Compound, Symmetry, Case, Functional, Result, observed
Mg4Se3Te, No. 8, biaxially strained by -1.5% in the (001) plane ({10-11} in parent hexagonal indices), DFT (PBEsol), computed largest gap near EF 1.884 eV; computed highest occupied to lowest unoccupied eigenvalue gap 1.884 eV, -
TiSnO4(100) surface, No. 31, 9.2 Å slab, MACE-MPA-0 (machine-learned potential), γ_surf 1.27 J m-2, -
Ge3Si, No. 187, "neutral hydrogen interstitial (H_{i}), supercell of 32 atoms, under silicon-rich conditions", DFT (PBEsol), E_f 1.36 eV, -
GaIn2PAs2, I-4m2, "(100) surface, 8.4 Å film", rSCAN, E_vac − E_CBM 4.09 eV, -
HfZr4, No. 187, -, PET-OMat-S (machine-learned potential), elastic tensor component C44 31.34 GPa; Hill-averaged Poisson ratio 0.330, -
wurtzite zinc oxide, No. 186, "magnesium-on-zinc substitution (Mg_{Zn}), x_Mg = 5.56%", HSEsol, computed largest gap near EF 2.439 eV; computed highest occupied to lowest unoccupied eigenvalue gap 2.439 eV, undoped ZnO (P63mc): band gap = 3.2 eV (300 K)
ZrGeTe4(110) surface, No. 36, 11.5 Å slab, HSE06@PBE, computed bandgap 0.91 eV, "ZrGeTe4 (Cmc21): optical gap = 0.5 eV (roughly, an indirect gap, at room temperature, from a Tauc plot, on bulk flakes)"
InAlN2, Pmc21, "(010) surface, 17.4 Å film", MACE-MPA-0 (machine-learned potential), γ_surf 1.45 J m-2, -